ZrSn3S7Te [P3m1] was studied in r2SCAN+rVV10, where its volume equals 24 Å³/atom.
Within PET-OMat-S (machine-learned potential), ordered Pb2HgSe2.5Te0.5 [P-3m1] (remark: without LO-TO splitting) is found to have a highest phonon wavenumber at q = 0 (without LO–TO splitting) of 142 1/cm.
Within rVV10, MnGeTe4 [C2/m] is found to have a density of electronic states g(E) within roughly 0.2 eV on either side of the Fermi level of 0.623 states/eV per atom, a spin polarization near E_F of 5.00 %, a Hill-averaged shear modulus G_H of 13.02 GPa, a Young's modulus (Voigt–Reuss–Hill average) of 35.33 GPa, a maximum local spin moment of 2.892 Bohr magnetons and a Voigt-Reuss-Hill Poisson ratio ν_VRH of 0.357.
Mo2SSe3 [Cm] was studied in HSE06+D3, where its calculated E_g equals 1.4 eV.
barium hexafluorosilicate [R-3] was studied in optPBE-vdW, where its volume equals 14 Å³/atom. Experimentally, BaSiF6 (R-3m) has a volume of 13.08 Å³/atom (diffraction).
Cu3Te6BrCl2 [P1] was studied in PBEsol, where its mass density equals 6.061 g/cm³, its average nearest-neighbor distance equals 2.503 angstrom, its length of lattice vector a equals 6.102 angstrom, its length of lattice vector b equals 6.141 angstrom, its c equals 9.143 angstrom and its mean distance d_avg of the 4 nearest atoms from the Cu site equals 2.532 angstrom.
Within HSE06, SnTiSe3Te [Cm] is found to have a calculated E_g of 0.0 eV.
Ta2Mo2AgCu3 [P4mm] was studied in PBEsol, where its density of electronic states g(E) within roughly 0.2 eV on either side of the Fermi level equals 0.800 states/eV per atom.
TaAg3 [Fm-3m] was studied in mBEEF, where its density of electronic states g(E) within roughly 0.2 eV on either side of the Fermi level equals 0.414 states/eV per atom and its average Fermi velocity equals 4.696 10⁵ m/s.
MoWB [P4/mbm] was studied in MACE-MPA-0 (machine-learned potential), where its second-order elastic constant C44 equals 158.7 GPa, its Voigt-Reuss-Hill Poisson ratio ν_VRH equals 0.296, its v_L (polycrystal) equals 6.348 km/s, its v_t (polycrystal) equals 3.415 km/s and its Debye temperature from elastic wave velocities equals 493.0 K.
Within PBEsol, UNi2Ge2 [I4/mmm] (biaxial ε_∥ = +3%, (100) plane) is found to have a density of electronic states g(E) within roughly 0.4 eV on either side of the Fermi level of 1.694 states/eV per atom, a maximum local spin moment of 1.845 Bohr magnetons, a strain energy E_s of 15.06 meV atom⁻¹ and a direction-averaged in-plane stress σ_ip (positive for tension) of 5.147 GPa.
Within r²SCAN, ordered Cd0.2Hg0.4Zn0.4Se [R3m] is found to have a second-order elastic constant C33 of 101.7 GPa, a second-order elastic constant C44 of 15.15 GPa, a Voigt-Reuss-Hill Poisson ratio ν_VRH of 0.352, a v_L (polycrystal) of 3.474 km/s, a v_t (polycrystal) of 1.658 km/s and a Debye temperature from elastic wave velocities of 186.1 K.